Computed values

Q: What does r2SCAN meta-GGA give for natroxalate (Na2C2O4) (at 300 K)?
A: The lattice heat conductivity is 2.2 W/mK, the lattice contribution to thermal conductivity in the isotopically pure limit is 2.2 W/mK, the lattice thermal conductivity of a polycrystal with 100 nm grains is 1.9 W/mK, the lattice component of thermal diffusivity is 0.93 mm²/s and the heat-capacity-weighted relative anharmonic linewidth (% of phonon frequency) is 3.9.

Task: estimate the r2SCAN meta-GGA result for O4 Sn1 Ti1 (space group No. 109) (at 300 K).
Answer: lattice heat conductivity 3.6 W/mK, lattice contribution to thermal conductivity in the isotopically pure limit 3.6 W/mK, lattice thermal conductivity of a polycrystal with 100 nm grains 3.0 W/mK, lattice component of thermal diffusivity 1.3 mm²/s and heat-capacity-weighted relative anharmonic linewidth (% of phonon frequency) 7.8

Task: estimate the r2SCAN+rVV10 result for Au1 O4 Se1 (space group No. 2) (at 300 K).
Answer: lattice heat conductivity 2.0 W/mK, lattice contribution to thermal conductivity in the isotopically pure limit 2.0 W/mK, lattice thermal conductivity of a polycrystal with 100 nm grains 1.7 W/mK, lattice component of thermal diffusivity 0.97 mm²/s and heat-capacity-weighted relative anharmonic linewidth (% of phonon frequency) 2.4

Task: estimate the r2SCAN meta-GGA result for Ba1 C1 O3 (space group No. 160) (at 300 K).
Answer: phonon thermal conductivity along the a axis 3.5 W/mK, b-direction phonon thermal conductivity k_ph 3.5 W/mK and κ_L along c 2.5 W/mK
As measured, Ba1 C1 O3 (Pnma) has a thermal conductivity of 2.3 W/(m K) (polycrystal, 99% dense, 308 K, steady state).

Q: What does r2SCAN+rVV10 give for Cl4 Cs2 O2 U1 (space group No. 12) (at 300 K)?
A: The lattice heat conductivity is 0.56 W/mK, the lattice thermal conductivity of a polycrystal with 100 nm grains is 0.49 W/mK, the lattice component of thermal diffusivity is 0.42 mm²/s and the heat-capacity-weighted relative anharmonic linewidth (% of phonon frequency) is 4.9.

Task: estimate the r2SCAN meta-GGA result for Mn4 N12 P6 S1 (space group No. 217) (at 300 K).
Answer: lattice heat conductivity 26 W/mK, lattice thermal conductivity of a polycrystal with 100 nm grains 7.9 W/mK and lattice component of thermal diffusivity 13 mm²/s

Q: What does r2SCAN meta-GGA give for Ca10(PO4)6Se (space group P-3) (at 300 K)?
A: The lattice heat conductivity is 1.4 W/mK, the lattice contribution to thermal conductivity in the isotopically pure limit is 1.4 W/mK, the lattice component of thermal diffusivity is 0.63 mm²/s and the heat-capacity-weighted relative anharmonic linewidth (% of phonon frequency) is 3.6.

Q: What does r2SCAN meta-GGA give for Sr2GaNbO6 (space group I4/m) (at 300 K)?
A: The phonon thermal conductivity along the a axis is 3.1 W/mK, the b-direction phonon thermal conductivity k_ph is 3.1 W/mK and the κ_L along c is 3.9 W/mK.

Task: estimate the r2SCAN meta-GGA result for Ga1 O3 P1 S1 (space group No. 1) (at 600 K).
Answer: lattice heat conductivity 4.4 W/mK, lattice contribution to thermal conductivity in the isotopically pure limit 4.4 W/mK, lattice thermal conductivity of a polycrystal with 100 nm grains 3.3 W/mK, lattice component of thermal diffusivity 2.0 mm²/s and heat-capacity-weighted relative anharmonic linewidth (% of phonon frequency) 3.0

Q: What does r2SCAN meta-GGA give for Al2 As2 Cs2 O9 (space group No. 2) (at 300 K)?
A: The lattice heat conductivity is 1.4 W/mK, the lattice contribution to thermal conductivity in the isotopically pure limit is 1.4 W/mK, the lattice component of thermal diffusivity is 0.82 mm²/s and the heat-capacity-weighted relative anharmonic linewidth (% of phonon frequency) is 3.3.

Task: estimate the r2SCAN meta-GGA result for Cu1 F6 Rh1 (space group No. 148) (at 600 K).
Answer: phonon thermal conductivity along the a axis 4.4 W/mK, b-direction phonon thermal conductivity k_ph 4.4 W/mK and κ_L along c 6.5 W/mK

Q: What does r2SCAN+U give for FeH2P2O7 (space group C2/c) (at 300 K)?
A: The phonon thermal conductivity along the a axis is 4.0 W/mK, the b-direction phonon thermal conductivity k_ph is 3.7 W/mK and the κ_L along c is 3.3 W/mK.